{"compound": "Ge2Si", "space_group": "P-3m1", "method": "DFT (r2SCAN)", "V/N [Å³ per atom]": 22}
{"compound": "monoclinic ordered Sn0.5Si3.5C", "space_group": "Cm, No. 8", "system": "neutral missing C atom (v_C) (next to 2 Si), 30-atom cell", "method": "rMS-RPBEl", "electronic DOS in a window of about ±0.4 eV centered on the Fermi energy [states/eV per atom]": 0.196}
{"compound": "orthorhombic CoNb", "space_group": "Pnma, No. 62", "system": "(010) face, 4.0 Å film", "method": "hybrid DFT (HSE06)", "electronic DOS in a window of about ±0.2 eV centered on the Fermi energy [states/eV per atom]": 0.629}
{"compound": "IOF3", "space_group": "P212121", "method": "rVV10", "computed maximum gap around the Fermi energy [eV]": 3.281, "computed occupied-unoccupied gap [eV]": 3.281}
{"compound": "Hf4CuSi", "space_group": "P4/mcc", "system": "neutral O interstitial, 24-atom cell", "method": "DFT (r2SCAN)", "electronic DOS in a window of about ±0.4 eV centered on the Fermi energy [states/eV per atom]": 0.780}
{"compound": "Nb3TaVN5", "space_group": "Cm", "method": "DFT (r2SCAN)", "electronic DOS in a window of about ±0.4 eV centered on the Fermi energy [states/eV per atom]": 0.148, "energy of mixing ΔE_mix (reference states: Nb3V2N5 and Nb3Ta2N5, both in space group Cm) [meV per atom]": 8.432}
{"compound": "cubic CoH6LaSr", "space_group": "F-43m, No. 216", "method": "DFT (LDA)", "electronic DOS in a window of about ±0.2 eV centered on the Fermi energy [states/eV per atom]": 0.458, "maximum site-projected spin moment [μB]": 0.000}
{"compound": "monoclinic AuBiO2", "space_group": "P2_1/m, No. 11", "system": "(010) face, 10.9 Å film", "method": "r2SCAN+D3(BJ)", "E_surf [J/m²]": 0.6}
{"compound": "tetragonal AgLa4Mg3", "space_group": "P4/mmm, No. 123", "system": "Ag-site Hg (Hg_Ag), 1 in 4", "method": "DFT (r2SCAN)", "cell parameter a [Å]": 3.960, "unit cell dimension c [Å]": 15.61, "average distance from the dopant site to its 8 nearest neighbors [Å]": 3.363, "relative change in volume per atom [%]": 0.426}
{"compound": "alpha′-Ag3In", "system": "Ag-site Ru (Ru_Ag), 1 in 24", "method": "optB86b-vdW", "electronic DOS in a window of about ±0.4 eV centered on the Fermi energy [states/eV per atom]": 0.375}
{"compound": "rhombohedral B5N3P2", "space_group": "R3m, No. 160", "system": "neutral P-on-B antisite defect (P_B) (site 3 of 5), 40-atom cell", "method": "DFT (r2SCAN)", "maximum host-atom displacement Δr_max [Å]": 0.323}
{"compound": "wolframite-type nickel molybdate", "system": "Ni-site Rh (Rh_Ni), 1 in 4", "method": "AM05", "remark": "not the ground state", "total magnetization of the cell [μB]": 5, "maximum site-projected spin moment [μB]": 1.352}
{"compound": "tetragonal ordered Cd0.5Hg0.5S", "space_group": "P-4m2, No. 115", "system": "(100) face, 10.4 Å film", "method": "HISS", "valence band maximum below the vacuum level [eV]": 6.6}
{"compound": "rhombohedral F6MgPd", "space_group": "R-3, No. 148", "system": "Mg-site Na (Na_Mg), 1 in 4", "method": "DFT (r2SCAN)", "total magnetization of the cell [μB]": 1, "maximum site-projected spin moment [μB]": 0.126}
{"compound": "rhombohedral Co3FeMgO8", "space_group": "R-3m, No. 166", "method": "HSE12s", "maximum site-projected spin moment [μB]": 4.166}
{"compound": "Pb5ZnS5Te", "space_group": "Cm", "system": "Bi substituting for S (site 1 of 5), 1 in 10", "method": "hybrid DFT (HSE06)", "computed maximum gap around the Fermi energy [eV]": 0.607, "computed occupied-unoccupied gap [eV]": 0.000}
{"compound": "orthorhombic MgSe2TeZn2", "space_group": "Imm2, No. 44", "system": "(100) face, 8.3 Å film", "method": "DFT (r2SCAN)", "E_surf [J/m²]": 0.3}
{"compound": "tetragonal Cu2LuO4", "space_group": "I4_1/a, No. 88", "system": "neutral Cu-on-Lu antisite defect (Cu_Lu), 28-atom cell", "method": "AM05", "electronic DOS in a window of about ±0.4 eV centered on the Fermi energy [states/eV per atom]": 0.423, "spin polarization near the Fermi level [%]": 4.65, "total magnetization of the cell [μB]": 0.813, "maximum site-projected spin moment [μB]": 0.163}
{"compound": "monoclinic Na2O3U", "space_group": "C2/m, No. 12", "system": "(010) face, 10.2 Å film", "method": "DFT (PBEsol)", "E_surf [J/m²]": 1.1}
{"compound": "tetragonal ordered In0.125Ga0.5Al0.375P", "space_group": "P-4m2, No. 115", "system": "neutral In-on-Al antisite defect (In_Al) (site 2 of 2), 32-atom cell", "method": "SCAN+rVV10", "computed maximum gap around the Fermi energy [eV]": 1.699, "computed occupied-unoccupied gap [eV]": 1.699}
{"compound": "trigonal RuSc6Te2", "space_group": "P31m, No. 157", "system": "Sc-site Y (Y_Sc) (11-fold site), 1 in 18", "method": "DFT (PBEsol)", "electronic DOS in a window of about ±0.4 eV centered on the Fermi energy [states/eV per atom]": 0.952}
{"compound": "Rh3Cu", "space_group": "P-6m2", "method": "DFT (PBEsol)", "Debye temperature from elastic constants [K]": 421.5}
{"compound": "orthorhombic MoV11", "space_group": "Immm, No. 71", "system": "neutral missing vanadium atom (Va_V) (site 4 of 5), 24-atom cell", "method": "HSEsol", "electronic DOS in a window of about ±0.4 eV centered on the Fermi energy [states/eV per atom]": 1.079}
{"compound": "RbKS", "space_group": "Pnma", "system": "(010) surface, 9.9 Å film", "method": "r2SCAN+D4+SOC", "remark": "doubtful: it includes the strain energy of another functional's geometry", "E_surf [J/m²]": 0.3}
{"compound": "Ca2MgRh3", "system": "thin film exposing the (10-10) face, about 10 Å thick (on the ordered crystal's own axes), with La for the outermost Ca", "method": "HISS", "work function φ [eV]": 2.7}
{"compound": "triclinic iron dititanate", "space_group": "P-1, No. 2", "system": "neutral missing O atom (v_O) (next to 1 Fe and 3 Ti), 32-atom cell, from the pure elements", "method": "MS0", "remark": "doubtful: it includes the strain energy of another functional's geometry", "energy of formation [eV]": 5.4}
{"compound": "copper(II) molybdate-III", "space_group": "P-1, No. 2", "method": "HISS", "remark": "not the ground state", "maximum site-projected spin moment [μB]": 0.802}
{"compound": "orthorhombic AlCaPt", "space_group": "Pbcm, No. 57", "method": "MACE-MPA-0 (machine-learned potential)", "V/N [Å³ per atom]": 21, "experiment": "AlCaPt (Pnma): volume = 19.82 Å³/atom (293 K, diffraction)"}
{"compound": "monoclinic Ag2AlTe4Zn", "space_group": "C2, No. 5", "method": "DFT (PBEsol)", "V/N [Å³ per atom]": 29}
{"compound": "rhombohedral antimony phosphide", "space_group": "R3m, No. 160", "system": "neutral missing Sb atom (v_Sb), 32-atom cell, Sb-rich", "method": "rVV10", "remark": "doubtful", "energy of formation [eV]": 1.9}
{"compound": "K3Cl2I", "space_group": "P-3m1", "method": "MACE-MPA-0+D3(BJ) (machine-learned potential)", "elastic constant C44 [GPa]": 12.54, "Poisson's ratio from the Hill-averaged bulk and shear moduli": 0.292, "vL (polycrystal) [km s⁻¹]": 3.346, "transverse wave speed cT in a polycrystalline solid [km s⁻¹]": 1.814, "Debye temperature from elastic constants [K]": 185.0}
{"compound": "Ta4V5WC5", "space_group": "P3m1", "system": "Zr substituting for Ta (site 2 of 4), 25% Zr", "method": "SOGGA11", "electronic DOS in a window of about ±0.4 eV centered on the Fermi energy [states/eV per atom]": 0.571}